Relaxed structures from a DFT study of interstitial N in Sc2O3 (Ia-3)

They can include metastable forms and reference structures, such as a clean host or a free molecule. Learned potentials proposed many of the starting structures, and made any amorphous part.

A periodic cell (NO96Sc64, charge -3), relaxed in r2SCAN:
161
Lattice="-9.8336 -9.8336 0 -9.8336 0 -9.8336 0 -9.8336 -9.8336" pbc="T T T"
O -11.262 -11.127 -18.735
O -13.823 -13.346 -18.379
O -16.051 -15.662 -18.283
Sc -12.65 -14.753 -17.211
Sc -11.942 -9.84 -17.212
Sc -14.748 -12.294 -16.856
Sc -9.835 -7.386 -16.855
O -16.039 -13.815 -16.156
O -13.466 -10.77 -16.16
O -8.574 -8.886 -16.13
O -15.704 -18.256 -16.012
O -13.81 -16.131 -16.034
O -10.784 -11.233 -16.044
O -18.276 -16.038 -15.684
O -13.357 -13.457 -15.695
O -11.245 -8.552 -15.687
Sc -12.287 -16.872 -14.756
Sc -14.746 -14.755 -14.753
Sc -17.212 -12.648 -14.756
Sc -12.295 -11.939 -14.752
Sc -9.833 -9.844 -14.756
Sc -7.381 -7.733 -14.76
Sc -4.943 -9.828 -14.713
O -13.353 -18.356 -13.767
O -16.142 -16.037 -13.829
O -11.234 -13.461 -13.816
O -8.447 -11.126 -13.825
O -13.369 -8.54 -13.832
O -10.772 -16.138 -13.458
O -15.696 -13.365 -13.486
O -13.833 -11.235 -13.526
O -8.91 -8.447 -13.467
O -10.768 -6.31 -13.463
O -13.464 -15.671 -13.353
O -18.382 -13.818 -13.362
O -8.544 -13.818 -13.361
O -11.122 -10.775 -13.368
O -6.223 -8.862 -13.32
Sc -14.748 -17.201 -12.644
Sc -9.841 -12.299 -12.632
Sc -16.866 -14.76 -12.301
Sc -11.945 -14.724 -12.261
Sc -12.639 -9.82 -12.302
Sc -7.725 -9.843 -12.309
Sc -2.815 -9.833 -12.288
Sc -11.94 -4.916 -12.295
Sc -14.755 -12.294 -11.965
Sc -9.829 -17.208 -11.944
Sc -4.917 -12.297 -11.928
Sc -9.834 -7.377 -11.947
O -16.025 -10.809 -11.264
O -11.127 -18.723 -11.239
O -8.546 -15.694 -11.226
O -13.472 -13.826 -11.2
O -18.768 -11.198 -11.151
O -6.196 -10.772 -11.228
O -11.097 -8.882 -11.243
O -8.557 -5.85 -11.229
O -10.757 -13.37 -11.129
O -8.852 -11.231 -11.143
O -13.775 -8.446 -11.117
O -3.985 -8.446 -11.114
O -5.889 -6.353 -11.14
O -10.772 -3.517 -11.121
O -13.309 -11.161 -10.963
O -11.23 -16.047 -10.768
O -16.161 -13.508 -10.81
O -6.316 -13.465 -10.772
O -3.522 -11.125 -10.752
O -8.402 -8.532 -10.809
O -11.23 -6.196 -10.781
Sc -4.931 -4.955 -9.854
Sc -7.359 -16.887 -9.82
Sc -4.924 -14.752 -9.832
Sc -9.862 -14.734 -9.838
Sc -17.206 -11.956 -9.835
Sc -7.365 -11.939 -9.838
Sc -9.783 -9.812 -9.844
Sc -4.915 -9.838 -9.835
Sc -12.307 -7.712 -9.834
Sc -2.459 -7.744 -9.835
Sc -7.386 -7.026 -9.833
Sc -9.837 -4.92 -9.827
Sc -12.297 -2.817 -9.832
Sc -12.406 -12.554 -9.695
Sc -14.608 -10.053 -9.628
O -10.965 -11.184 -9.041
O -8.433 -13.469 -8.903
O -6.312 -8.556 -8.9
O -16.127 -8.531 -8.873
O -3.53 -6.283 -8.904
O -13.356 -6.148 -8.914
O -8.474 -3.647 -8.894
O -10.768 -8.475 -8.559
O -8.916 -6.325 -8.551
O -8.9 -16.152 -8.542
O -13.914 -13.61 -8.5
N -15.875 -11.277 -8.524
O -5.831 -11.232 -8.547
O -0.951 -8.441 -8.544
O -11.141 -13.815 -8.416
O -13.309 -11.233 -8.443
O -8.47 -10.766 -8.443
O -3.636 -8.924 -8.437
O -13.437 -8.711 -8.385
O -6.23 -5.896 -8.442
O -11.139 -3.982 -8.444
O -8.656 -0.913 -8.429
Sc -9.807 -12.286 -7.755
Sc -14.777 -7.37 -7.716
Sc -4.922 -7.383 -7.733
Sc -9.841 -2.459 -7.733
Sc -12.033 -9.976 -7.499
Sc -7.737 -14.758 -7.38
Sc -16.87 -9.88 -7.41
Sc -7.007 -9.834 -7.373
Sc -7.718 -4.904 -7.372
Sc -2.832 -4.942 -7.378
Sc -14.632 -12.15 -7.164
Sc -9.863 -7.407 -7.03
O -8.539 -8.901 -6.317
O -11.125 -5.851 -6.316
O -1.284 -5.874 -6.3
O -6.224 -4.02 -6.281
O -8.884 -13.368 -6.205
O -10.772 -11.25 -6.239
O -5.856 -8.437 -6.205
O -3.983 -6.324 -6.202
O -8.905 -3.519 -6.207
O -13.404 -10.629 -6.071
O -6.31 -11.127 -5.859
O -8.452 -6.212 -5.857
O -11.215 -8.537 -5.843
O -3.488 -3.622 -5.846
O -6.285 -1.279 -5.793
Sc -9.845 -14.744 -4.926
Sc -12.311 -11.92 -4.904
Sc -9.856 -9.833 -4.949
Sc -4.918 -9.831 -4.918
Sc -7.38 -7.724 -4.913
Sc -2.465 -7.02 -4.915
Sc -9.834 -4.915 -4.919
Sc -4.917 -4.886 -4.94
Sc -7.339 -2.809 -4.945
O -8.439 -11.128 -3.992
O -6.309 -6.209 -3.972
O -1.386 -3.631 -3.966
O -8.895 -8.444 -3.633
O -5.849 -3.528 -3.616
O -3.985 -1.396 -3.561
O -11.121 -10.766 -3.526
O -6.205 -8.893 -3.529
O -3.624 -5.862 -3.515
Sc -9.833 -12.284 -2.819
Sc -4.906 -7.395 -2.784
Sc -7.026 -4.926 -2.464
Sc -7.706 -9.853 -2.443
O -3.628 -3.98 -1.394
O -5.855 -6.314 -1.285
O -8.44 -8.548 -0.94
Sc -0.008 -0.009 -0.009

A periodic cell (NO96Sc64, charge -1), relaxed in r2SCAN with forces of up to 0.21 eV/Å left:
161
Lattice="-9.8336 -9.8336 0 -9.8336 0 -9.8336 0 -9.8336 -9.8336" pbc="T T T"
O -11.215 -11.166 -18.744
O -13.814 -13.36 -18.374
O -16.048 -15.684 -18.268
Sc -12.645 -14.752 -17.207
Sc -11.918 -9.845 -17.237
Sc -14.747 -12.289 -16.855
Sc -9.912 -7.338 -16.878
O -8.569 -8.871 -16.152
O -16.036 -13.813 -16.144
O -13.452 -10.777 -16.142
O -15.7 -18.264 -16.037
O -13.813 -16.145 -16.039
O -10.767 -11.226 -16.039
O -18.281 -16.034 -15.693
O -13.352 -13.464 -15.687
O -11.254 -8.52 -15.699
Sc -12.289 -16.857 -14.751
Sc -14.738 -9.828 -14.753
Sc -9.845 -9.813 -14.763
Sc -7.395 -7.719 -14.757
Sc -14.751 -14.751 -14.748
Sc -9.84 -14.751 -14.747
Sc -17.193 -12.638 -14.744
Sc -12.292 -11.937 -14.749
Sc -4.928 -9.823 -14.746
Sc -9.808 -4.909 -14.707
O -13.359 -18.378 -13.829
O -16.15 -16.034 -13.815
O -11.234 -13.463 -13.808
O -8.459 -11.114 -13.815
O -13.356 -8.53 -13.808
O -10.765 -16.152 -13.477
O -15.671 -13.354 -13.462
O -13.809 -11.218 -13.46
O -8.906 -8.435 -13.459
O -13.461 -15.693 -13.356
O -8.557 -13.811 -13.351
O -11.126 -10.762 -13.359
O -6.217 -8.889 -13.357
O -10.769 -6.305 -13.418
O -18.354 -13.789 -13.326
Sc -14.753 -17.212 -12.642
Sc -9.846 -12.291 -12.643
Sc -11.944 -14.76 -12.28
Sc -16.841 -14.743 -12.278
Sc -12.644 -9.819 -12.294
Sc -7.734 -9.835 -12.295
Sc -2.815 -9.846 -12.308
Sc -11.936 -4.914 -12.28
Sc -9.813 -17.217 -11.957
Sc -14.743 -12.283 -11.939
Sc -4.923 -12.295 -11.939
Sc -9.829 -7.371 -11.924
O -11.089 -18.771 -11.263
O -8.544 -15.689 -11.219
O -13.458 -13.778 -11.244
O -16.026 -10.758 -11.221
O -6.216 -10.784 -11.239
O -11.122 -8.889 -11.221
O -3.985 -8.48 -11.162
O -8.536 -5.854 -11.222
O -10.771 -13.367 -11.118
O -18.683 -11.259 -11.134
O -8.908 -11.225 -11.123
O -13.812 -8.426 -11.117
O -5.855 -6.308 -11.124
O -10.767 -3.523 -11.115
O -11.196 -16.07 -10.826
O -16.132 -13.453 -10.773
O -6.313 -13.465 -10.763
O -13.349 -11.1 -10.771
O -3.52 -11.14 -10.782
O -8.431 -8.546 -10.767
O -11.224 -6.203 -10.75
Sc -2.397 -7.811 -9.879
Sc -9.804 -0.048 -9.853
Sc -7.388 -16.856 -9.829
Sc -9.87 -14.774 -9.816
Sc -4.924 -14.751 -9.829
Sc -12.295 -12.627 -9.831
Sc -17.184 -11.952 -9.827
Sc -7.384 -11.943 -9.836
Sc -14.75 -9.826 -9.828
Sc -9.831 -9.827 -9.83
Sc -4.916 -9.839 -9.846
Sc -12.292 -7.723 -9.827
Sc -7.358 -7.022 -9.825
Sc -9.823 -4.92 -9.83
Sc -4.9 -4.911 -9.812
Sc -12.293 -2.824 -9.833
N -3.551 -6.183 -8.986
O -8.447 -13.463 -8.897
O -11.223 -11.103 -8.896
O -16.15 -8.537 -8.892
O -6.295 -8.548 -8.897
O -13.365 -6.205 -8.892
O -8.432 -3.639 -8.89
O -8.909 -16.14 -8.541
O -13.814 -13.284 -8.532
O -15.689 -11.203 -8.535
O -5.86 -11.239 -8.549
O -3.616 -8.982 -8.484
O -0.809 -8.586 -8.543
O -10.773 -8.433 -8.539
O -8.897 -6.316 -8.541
O -11.116 -13.763 -8.432
O -8.539 -10.765 -8.443
O -13.465 -8.888 -8.432
O -6.221 -5.866 -8.428
O -11.12 -3.996 -8.437
O -8.531 -0.969 -8.439
O -2.392 -6.625 -8.251
Sc -9.822 -12.281 -7.721
Sc -14.761 -7.371 -7.724
Sc -4.868 -7.376 -7.731
Sc -9.831 -2.47 -7.726
Sc -7.738 -14.745 -7.369
Sc -16.879 -9.819 -7.373
Sc -11.942 -9.83 -7.372
Sc -7.008 -9.83 -7.381
Sc -7.721 -4.924 -7.37
Sc -2.792 -4.854 -7.347
Sc -9.827 -7.375 -7.019
Sc -4.924 -2.436 -7.009
O -13.466 -10.749 -6.301
O -8.537 -8.898 -6.32
O -11.123 -5.856 -6.314
O -6.218 -3.96 -6.304
O -8.881 -13.341 -6.191
O -10.772 -11.222 -6.206
O -5.846 -8.449 -6.203
O -4.023 -6.272 -6.17
O -1.27 -5.763 -6.17
O -8.904 -3.529 -6.2
O -6.301 -11.122 -5.855
O -11.22 -8.543 -5.854
O -8.44 -6.206 -5.849
O -3.55 -3.59 -5.809
O -6.328 -1.27 -5.848
Sc -12.29 -11.932 -4.91
Sc -9.825 -9.834 -4.921
Sc -7.361 -7.727 -4.926
Sc -2.465 -6.981 -4.913
Sc -4.927 -4.9 -4.907
Sc -7.392 -2.8 -4.913
O -8.434 -11.118 -3.989
O -6.322 -6.2 -3.965
O -1.387 -3.615 -3.955
O -8.878 -8.444 -3.645
O -5.881 -3.509 -3.618
O -3.986 -1.392 -3.629
O -11.115 -10.771 -3.531
O -6.197 -8.894 -3.525
O -3.634 -5.842 -3.504
Sc -9.824 -12.289 -2.806
Sc -4.918 -7.367 -2.807
Sc -7.709 -9.84 -2.468
Sc -7.035 -4.913 -2.449
O -3.635 -3.987 -1.388
O -5.86 -6.31 -1.28
O -8.417 -8.556 -0.955

A periodic cell (NO96Sc64, charge +1), relaxed in r2SCAN with forces of up to 0.18 eV/Å left:
161
Lattice="-9.8336 -9.8336 0 -9.8336 0 -9.8336 0 -9.8336 -9.8336" pbc="T T T"
O -11.192 -11.104 -18.698
O -13.819 -13.359 -18.378
O -16.037 -15.693 -18.272
N -8.65 -9.474 -17.811
Sc -12.657 -14.763 -17.206
Sc -12.005 -9.821 -17.213
Sc -14.781 -12.303 -16.866
Sc -9.947 -7.324 -16.916
O -8.69 -9.139 -16.386
O -16.055 -13.832 -16.135
O -13.498 -10.785 -16.147
O -15.673 -18.244 -16.03
O -13.808 -16.146 -16.038
O -10.837 -11.254 -16.022
O -18.309 -16.134 -15.725
O -13.376 -13.472 -15.692
O -11.239 -8.55 -15.695
Sc -12.287 -16.867 -14.752
Sc -14.749 -14.749 -14.755
Sc -17.221 -12.653 -14.744
Sc -12.337 -11.967 -14.742
Sc -9.919 -9.896 -14.718
Sc -7.321 -7.69 -14.732
Sc -9.833 -4.93 -14.739
O -13.34 -18.383 -13.798
O -16.162 -16.045 -13.817
O -11.239 -13.475 -13.817
O -8.466 -11.137 -13.838
O -13.37 -8.553 -13.829
O -8.887 -8.455 -13.571
O -10.784 -16.154 -13.461
O -15.692 -13.369 -13.46
O -13.833 -11.23 -13.467
O -10.78 -6.323 -13.475
O -13.475 -15.697 -13.36
O -8.546 -13.823 -13.352
O -11.14 -10.797 -13.351
O -6.198 -8.894 -13.361
O -18.381 -13.823 -13.348
Sc -14.745 -17.215 -12.639
Sc -9.835 -12.325 -12.644
Sc -16.86 -14.752 -12.288
Sc -11.958 -14.753 -12.296
Sc -7.726 -9.856 -12.322
Sc -12.643 -9.829 -12.308
Sc -2.81 -9.847 -12.281
Sc -11.939 -4.92 -12.292
Sc -14.744 -12.296 -11.952
Sc -9.827 -7.386 -11.977
Sc -9.839 -17.195 -11.944
Sc -4.92 -12.304 -11.94
O -11.105 -8.899 -11.253
O -11.139 -18.712 -11.219
O -8.545 -15.695 -11.226
O -13.478 -13.818 -11.227
O -16.027 -10.783 -11.226
O -6.216 -10.788 -11.248
O -8.547 -5.861 -11.24
O -10.779 -13.364 -11.125
O -8.897 -11.24 -11.141
O -4.02 -8.464 -11.138
O -13.775 -8.433 -11.14
O -5.858 -6.306 -11.128
O -10.775 -3.519 -11.11
O -18.724 -11.202 -11.016
O -11.247 -16.029 -10.783
O -16.164 -13.459 -10.769
O -6.309 -13.471 -10.773
O -13.324 -11.132 -10.805
O -3.529 -11.123 -10.756
O -8.434 -8.553 -10.831
O -11.206 -6.213 -10.79
Sc -14.68 -9.832 -9.881
Sc -9.826 -9.848 -9.852
Sc -2.543 -7.686 -9.865
Sc -9.909 -19.56 -9.813
Sc -7.365 -16.877 -9.829
Sc -9.839 -14.756 -9.844
Sc -12.287 -12.652 -9.836
Sc -17.168 -11.971 -9.837
Sc -7.387 -11.956 -9.844
Sc -4.953 -9.843 -9.834
Sc -12.257 -7.729 -9.843
Sc -7.389 -7.032 -9.846
Sc -9.829 -4.921 -9.844
Sc -4.929 -4.918 -9.829
Sc -12.301 -2.801 -9.833
O -16.003 -8.519 -8.961
O -8.441 -13.478 -8.892
O -11.221 -11.135 -8.9
O -6.356 -8.551 -8.896
O -13.341 -6.206 -8.909
O -3.565 -6.197 -8.894
O -8.466 -3.593 -8.87
O -8.911 -16.156 -8.559
O -15.611 -11.24 -8.575
O -5.878 -11.241 -8.552
O -10.743 -8.45 -8.558
O -1.137 -8.331 -8.562
O -8.903 -6.304 -8.553
O -13.811 -13.365 -8.545
O -8.555 -10.785 -8.452
O -6.228 -5.853 -8.451
O -11.151 -4.009 -8.451
O -11.127 -13.826 -8.443
O -13.417 -8.904 -8.445
O -3.705 -8.906 -8.441
O -8.476 -1.08 -8.085
Sc -14.698 -7.351 -7.758
Sc -9.834 -12.309 -7.727
Sc -4.957 -7.381 -7.72
Sc -9.937 -2.559 -7.649
Sc -7.735 -14.774 -7.381
Sc -16.557 -9.823 -7.408
Sc -11.915 -9.843 -7.377
Sc -7.046 -9.845 -7.376
Sc -7.735 -4.925 -7.372
Sc -2.829 -4.918 -7.383
Sc -9.83 -7.384 -7.024
Sc -4.881 -2.483 -7.001
O -13.439 -10.77 -6.304
O -8.553 -8.911 -6.301
O -11.123 -5.859 -6.312
O -1.307 -5.844 -6.313
O -6.209 -3.982 -6.316
O -8.899 -13.395 -6.201
O -10.751 -11.241 -6.194
O -5.875 -8.449 -6.2
O -3.992 -6.315 -6.21
O -8.915 -3.559 -6.183
O -6.338 -11.136 -5.856
O -11.221 -8.551 -5.855
O -8.44 -6.222 -5.857
O -3.513 -3.635 -5.846
O -6.241 -1.308 -5.815
Sc -12.267 -11.95 -4.909
Sc -9.829 -9.839 -4.902
Sc -4.944 -9.841 -4.919
Sc -7.385 -7.736 -4.907
Sc -2.483 -7.029 -4.917
Sc -9.834 -4.943 -4.902
Sc -4.925 -4.925 -4.912
Sc -7.372 -2.813 -4.925
Sc -4.877 -0.017 -4.883
O -6.313 -6.212 -3.979
O -1.373 -3.633 -3.967
O -8.435 -11.132 -3.931
O -8.903 -8.445 -3.617
O -5.858 -3.527 -3.629
O -3.961 -1.404 -3.617
O -11.112 -10.781 -3.5
O -6.213 -8.9 -3.508
O -3.63 -5.857 -3.523
Sc -9.824 -12.286 -2.77
Sc -4.922 -7.377 -2.811
Sc -7.025 -4.926 -2.457
Sc -7.729 -9.83 -2.429
O -3.621 -3.98 -1.39
O -5.853 -6.317 -1.29
O -8.453 -8.534 -0.936
Sc -4.92 -4.917 -0.007

A periodic cell (NO96Sc64, charge +3), relaxed in r2SCAN:
161
Lattice="-9.8336 -9.8336 0 -9.8336 0 -9.8336 0 -9.8336 -9.8336" pbc="T T T"
O -11.161 -11.144 -18.705
O -13.811 -13.362 -18.381
O -16.041 -15.695 -18.285
Sc -12.669 -14.776 -17.203
Sc -11.916 -9.832 -17.209
N -9.33 -9.834 -17.208
Sc -14.752 -12.285 -16.869
O -8.589 -9.101 -16.434
O -16.035 -13.819 -16.144
O -13.435 -10.774 -16.149
O -15.713 -18.236 -16.009
O -13.819 -16.152 -16.04
O -10.781 -11.283 -15.964
O -18.31 -16.153 -15.728
O -13.359 -13.471 -15.692
O -11.16 -8.521 -15.712
Sc -12.28 -16.862 -14.754
Sc -14.735 -14.733 -14.754
Sc -17.199 -12.637 -14.75
Sc -12.338 -11.982 -14.722
Sc -4.878 -9.843 -14.688
Sc -7.302 -7.647 -14.654
Sc -9.823 -4.907 -14.721
Sc -9.977 -9.866 -14.57
O -13.349 -18.382 -13.806
O -16.142 -16.024 -13.8
O -11.226 -13.47 -13.803
O -8.474 -11.105 -13.842
O -13.338 -8.545 -13.822
O -10.772 -16.146 -13.465
O -15.683 -13.363 -13.462
O -13.817 -11.224 -13.464
O -8.881 -8.438 -13.538
O -10.77 -6.314 -13.466
O -13.461 -15.69 -13.36
O -8.536 -13.812 -13.351
O -18.372 -13.817 -13.35
O -11.151 -10.8 -13.296
O -6.187 -8.875 -13.335
Sc -14.717 -17.199 -12.616
Sc -9.819 -12.331 -12.623
Sc -16.855 -14.75 -12.291
Sc -11.948 -14.75 -12.292
Sc -2.827 -9.852 -12.307
Sc -12.661 -9.816 -12.277
Sc -7.708 -9.847 -12.284
Sc -11.94 -4.916 -12.291
Sc -9.818 -17.169 -11.961
Sc -14.717 -12.302 -11.968
Sc -4.921 -12.301 -11.934
Sc -9.83 -7.369 -11.948
O -11.15 -18.699 -11.288
O -8.534 -15.69 -11.231
O -13.462 -13.811 -11.225
O -16.02 -10.791 -11.248
O -6.193 -10.772 -11.231
O -11.116 -8.885 -11.245
O -8.537 -5.851 -11.232
O -10.772 -13.353 -11.118
O -8.88 -11.231 -11.132
O -13.806 -8.434 -11.127
O -3.982 -8.445 -11.121
O -5.848 -6.303 -11.121
O -10.77 -3.518 -11.117
O -18.715 -11.228 -11.045
O -11.225 -16.029 -10.782
O -16.142 -13.476 -10.782
O -6.305 -13.464 -10.771
O -13.349 -11.118 -10.779
O -3.504 -11.121 -10.762
O -8.433 -8.543 -10.807
O -11.21 -6.203 -10.774
Sc -17.136 -12.019 -9.929
Sc -14.711 -9.824 -9.894
Sc -2.504 -7.684 -9.863
Sc -9.824 -4.926 -9.862
Sc -7.378 -16.854 -9.847
Sc -9.831 -14.73 -9.848
Sc -12.281 -12.638 -9.829
Sc -7.37 -11.943 -9.828
Sc -9.828 -9.84 -9.839
Sc -4.915 -9.839 -9.82
Sc -12.271 -7.724 -9.832
Sc -7.365 -7.03 -9.834
Sc -4.901 -4.933 -9.83
Sc -12.311 -2.817 -9.848
O -8.433 -13.462 -8.888
O -11.221 -11.122 -8.893
O -16.114 -8.549 -8.916
O -6.304 -8.543 -8.894
O -13.358 -6.211 -8.903
O -3.526 -6.196 -8.893
O -8.477 -3.514 -8.856
O -8.901 -16.126 -8.56
O -15.713 -11.263 -8.573
O -10.768 -8.437 -8.553
O -0.951 -8.38 -8.621
O -8.886 -6.278 -8.554
O -13.82 -13.348 -8.544
O -5.853 -11.224 -8.545
O -11.151 -4.037 -8.451
O -11.125 -13.816 -8.442
O -8.545 -10.773 -8.445
O -13.478 -8.906 -8.44
O -3.604 -8.892 -8.434
O -6.201 -5.845 -8.44
O -8.588 -0.74 -8.141
Sc -14.722 -7.329 -7.752
Sc -9.829 -12.293 -7.719
Sc -4.918 -7.38 -7.715
Sc -9.974 -2.643 -7.665
Sc -7.715 -14.746 -7.386
Sc -16.462 -9.833 -7.374
Sc -11.936 -9.832 -7.375
Sc -7.03 -9.833 -7.375
Sc -7.715 -4.921 -7.365
Sc -2.835 -4.89 -7.381
Sc -0.141 -7.19 -7.085
Sc -9.829 -7.373 -7.03
Sc -4.888 -2.505 -6.998
O -13.477 -10.76 -6.31
O -8.545 -8.894 -6.305
O -11.124 -5.848 -6.309
O -1.316 -5.795 -6.3
O -6.208 -3.97 -6.297
O -8.886 -13.39 -6.197
O -10.768 -11.228 -6.197
O -5.851 -8.44 -6.204
O -3.975 -6.304 -6.203
O -8.901 -3.541 -6.19
O -6.303 -11.122 -5.855
O -11.22 -8.543 -5.856
O -8.432 -6.205 -5.862
O -3.524 -3.622 -5.848
O -6.28 -1.285 -5.832
Sc -12.271 -11.942 -4.918
Sc -9.827 -9.826 -4.911
Sc -4.915 -9.827 -4.931
Sc -7.369 -7.724 -4.921
Sc -2.477 -7.015 -4.902
Sc -9.831 -4.936 -4.902
Sc -4.921 -4.922 -4.905
Sc -7.379 -2.813 -4.903
O -6.305 -6.203 -3.978
O -1.376 -3.629 -3.976
O -8.433 -11.124 -3.943
O -8.88 -8.437 -3.618
O -5.857 -3.516 -3.626
O -3.973 -1.401 -3.623
O -11.116 -10.781 -3.504
O -6.194 -8.894 -3.519
O -3.624 -5.854 -3.523
Sc -9.83 -12.297 -2.801
Sc -4.92 -7.366 -2.815
Sc -7.707 -9.821 -2.465
Sc -7.012 -4.916 -2.458
O -3.624 -3.98 -1.394
O -5.855 -6.317 -1.29
O -8.472 -8.562 -0.908
Sc -9.977 -9.799 -0.179
Sc -4.921 -4.911 -0.011

A periodic cell (NO96Sc64, charge -2, atomic moments summing to 0.8 μB), relaxed in r2SCAN:
161
Lattice="-9.8336 -9.8336 0 -9.8336 0 -9.8336 0 -9.8336 -9.8336" pbc="T T T"
O -11.246 -11.122 -18.732
O -13.812 -13.335 -18.38
O -16.044 -15.678 -18.281
Sc -12.64 -14.741 -17.209
Sc -11.941 -9.837 -17.209
Sc -14.742 -12.287 -16.855
Sc -9.843 -7.374 -16.861
O -16.032 -13.812 -16.152
O -13.459 -10.765 -16.144
O -8.573 -8.888 -16.142
O -15.737 -18.239 -16.021
O -13.808 -16.126 -16.031
O -10.779 -11.232 -16.039
O -18.281 -16.034 -15.69
O -13.352 -13.452 -15.689
O -11.242 -8.548 -15.688
Sc -12.287 -16.868 -14.753
Sc -17.205 -12.641 -14.755
Sc -9.838 -14.752 -14.742
Sc -14.741 -14.744 -14.746
Sc -12.293 -11.938 -14.74
Sc -14.744 -9.83 -14.745
Sc -9.839 -9.842 -14.747
Sc -4.976 -9.819 -14.732
Sc -7.393 -7.711 -14.746
O -13.37 -18.354 -13.791
O -16.147 -16.022 -13.826
O -11.233 -13.461 -13.803
O -8.45 -11.127 -13.818
O -13.358 -8.538 -13.812
O -10.774 -16.139 -13.451
O -15.689 -13.349 -13.47
O -13.823 -11.227 -13.493
O -8.917 -8.442 -13.471
O -10.765 -6.303 -13.467
O -18.376 -13.813 -13.366
O -11.121 -10.772 -13.357
O -13.463 -15.667 -13.346
O -8.548 -13.817 -13.349
O -6.237 -8.851 -13.327
Sc -14.751 -17.197 -12.648
Sc -9.845 -12.298 -12.616
Sc -16.861 -14.746 -12.298
Sc -11.948 -14.719 -12.251
Sc -12.634 -9.818 -12.287
Sc -7.728 -9.838 -12.307
Sc -2.81 -9.826 -12.316
Sc -11.936 -4.904 -12.303
Sc -4.909 -12.291 -11.951
Sc -9.828 -7.363 -11.95
Sc -9.825 -17.204 -11.941
Sc -14.748 -12.284 -11.945
O -11.119 -18.728 -11.243
O -8.541 -15.693 -11.214
O -13.47 -13.803 -11.188
O -16.013 -10.789 -11.194
O -6.191 -10.771 -11.24
O -11.097 -8.868 -11.243
O -8.549 -5.839 -11.228
O -10.775 -13.353 -11.105
O -18.741 -11.217 -11.137
O -8.853 -11.226 -11.136
O -13.787 -8.461 -11.093
O -3.979 -8.44 -11.126
O -5.886 -6.338 -11.14
O -10.765 -3.507 -11.128
O -13.317 -11.137 -10.893
O -11.226 -16.042 -10.763
O -16.159 -13.481 -10.788
O -6.305 -13.459 -10.778
O -3.512 -11.118 -10.781
O -8.401 -8.524 -10.812
O -11.22 -6.179 -10.787
Sc -17.228 -11.95 -9.851
Sc -9.777 -9.805 -9.85
Sc -4.923 -4.961 -9.857
Sc -7.357 -16.885 -9.819
Sc -9.863 -14.728 -9.832
Sc -4.915 -14.742 -9.832
Sc -7.357 -11.936 -9.841
Sc -4.91 -9.836 -9.845
Sc -12.288 -7.689 -9.839
Sc -2.457 -7.744 -9.842
Sc -7.381 -7.021 -9.833
Sc -9.831 -4.91 -9.832
Sc -12.292 -2.807 -9.84
Sc -12.41 -12.543 -9.657
Sc -14.582 -9.989 -9.621
O -10.994 -11.154 -9.024
O -8.429 -13.466 -8.906
O -16.111 -8.572 -8.869
O -6.306 -8.552 -8.902
O -3.527 -6.274 -8.906
O -13.347 -6.133 -8.912
O -8.452 -3.63 -8.892
O -5.826 -11.228 -8.55
O -10.739 -8.44 -8.568
O -8.896 -16.149 -8.543
O -13.935 -13.582 -8.503
O -15.88 -11.282 -8.517
O -0.944 -8.442 -8.548
O -8.906 -6.306 -8.548
O -11.151 -13.796 -8.407
O -8.472 -10.759 -8.449
O -3.63 -8.924 -8.445
O -13.412 -8.684 -8.409
O -6.222 -5.89 -8.44
O -11.126 -3.972 -8.445
O -8.61 -0.921 -8.44
O -13.368 -11.182 -8.333
Sc -9.796 -12.277 -7.757
Sc -14.758 -7.358 -7.709
Sc -4.918 -7.388 -7.734
Sc -9.839 -2.458 -7.726
Sc -11.958 -9.915 -7.484
Sc -7.729 -14.754 -7.381
Sc -16.895 -9.836 -7.375
Sc -7.001 -9.831 -7.374
Sc -7.719 -4.915 -7.37
Sc -2.837 -4.946 -7.38
Sc -4.846 -2.394 -7.084
Sc -9.845 -7.39 -7.023
O -8.528 -8.894 -6.314
O -1.289 -5.868 -6.307
O -11.122 -5.844 -6.31
O -6.219 -3.998 -6.294
O -8.877 -13.362 -6.21
O -10.725 -11.232 -6.24
N -13.448 -10.651 -6.172
O -5.846 -8.437 -6.2
O -3.983 -6.328 -6.2
O -8.908 -3.526 -6.205
O -6.302 -11.122 -5.857
O -3.507 -3.639 -5.854
O -11.195 -8.526 -5.84
O -8.442 -6.208 -5.849
O -6.349 -1.278 -5.846
Sc -9.839 -14.739 -4.931
Sc -12.285 -11.926 -4.944
Sc -9.837 -9.826 -4.94
Sc -7.371 -7.725 -4.909
Sc -2.461 -7.02 -4.911
Sc -4.921 -4.903 -4.93
Sc -7.367 -2.814 -4.934
O -8.422 -11.121 -3.975
O -6.305 -6.212 -3.963
O -1.379 -3.629 -3.98
O -8.879 -8.441 -3.622
O -5.855 -3.525 -3.626
O -3.978 -1.385 -3.613
O -11.112 -10.766 -3.538
O -6.193 -8.897 -3.515
O -3.626 -5.859 -3.514
Sc -9.829 -12.282 -2.827
Sc -4.902 -7.393 -2.774
Sc -7.024 -4.923 -2.456
Sc -7.692 -9.844 -2.437
O -3.625 -3.973 -1.4
O -5.851 -6.314 -1.277
O -8.434 -8.551 -0.931
Sc -0.008 -0.004 -0.008
